Calculated properties

compound & symmetry & system & theory & remark & atomic volume [A^3/atom] & experiment \\
\hline
Ti₄N₃ & I4/mmm & at 10 GPa & SevenNet-0 (machine-learned potential) & - & 10.5 & - \\
Pd6AuAg & P4/mmm & - & r2SCAN+SOC & - & 15.5 & - \\
Rb2TeBr2Cl2I2 & C2/m & -1.5% uniaxial strain along [010] & DFT (PBEsol) & - & 35.6 & - \\
UPt₂Al₃ & P6/mmm & - & MACE-MPA-0 (machine-learned potential) & not the ground state & 17.5 & - \\
K2NaZnF6 & I4/m & - & DFT (PBEsol) & - & 14.2 & - \\
NaBaAgHfS₄ & P-42c & - & MACE-MPA-0 (machine-learned potential) & - & 26.6 & - \\
Co₄CuAl₅ & R-3m & (0001) in-plane biaxial strain of +2% & EAM (force field) & - & 13.6 & - \\
InGa₄P₄Sb & R3m & - & PET-OMAD-S (machine-learned potential) & - & 22.7 & - \\
ScCr₄C₄ & I4/m & at 4 GPa & r2SCAN meta-GGA & - & 10.1 & - \\
Sr₃Hg₂P₄ & C2/m & (010) in-plane biaxial strain of +3% & DFT (PBEsol) & - & 25.0 & - \\
AgAuCl₄ (silver tetrachloroaurate) & C2/m & uniaxial strain ε = +1.5% along [001] & HSE06+D3 & - & 28.0 & unstrained AgAuCl4 (C2/c): volume 24.88 Å³/atom (diffraction) \\
ordered Al₀.₄Ga₀.₆As & Imm2 & - & SG4 & - & 22.6 & - \\
Mg₂HgZnSeTe₃ & P1 & - & DFT (PBEsol) & - & 30.5 & - \\
ordered Sr₀.₇₅Ca₀.₂₅Ag₂ & C2 & at 2 GPa & DFT (PBEsol) & - & 23.1 & - \\
Ru9Pt & P-6m2 & at 2.5 GPa & r2SCAN meta-GGA & - & 13.6 & - \\
ZnS₂C₂Se₆F₆ & R-3 & - & r2SCAN+D3(BJ) & - & 19.6 & - \\
PdAu₄Ag₃ & I4/mmm & (001) in-plane biaxial strain of +1.2% & DFT (PBEsol) & - & 16.6 & - \\
ordered ScTe₀.₇₅Se₀.₂₅ & Cmmm & uniaxial strain ε = +2.4% along [100] & PET-MAD-S 1.6 (machine-learned potential) & - & 24.3 & - \\
Zr₈Co₃Cu & C222 & (010) in-plane biaxial strain of +1% & DFT (PBEsol) & - & 17.9 & - \\
Ba2Sr2SnGeS8 & Pm & - & PET-OMAD-S+D3(BJ) (machine-learned potential) & - & 25.3 & - \\
Pb₄ZnSeTe₄ & R3m & - & DFT (PBEsol) & - & 38.8 & - \\
SrMnBi₂ & I-4m2 & at 3 GPa & r2SCANh & - & 28.6 & SrMnBi2 (I4/mmm) at ambient pressure: volume 30.32 Å³/atom (diffraction) \\
MgMn₄S₃Se₂ & R3m & - & r2SCAN meta-GGA & not the ground state & 23.8 & - \\
PtPd₇ & Cmmm & uniaxial strain ε = -1.5% along [001] & r2SCAN meta-GGA & - & 15.0 & - \\